Computed values

1. 9R-BaRuO3 in R-3m: PBE0 average volume per atom 13.9 Å^3/atom [expt.: volume 13.78 Å³/atom (diffraction)]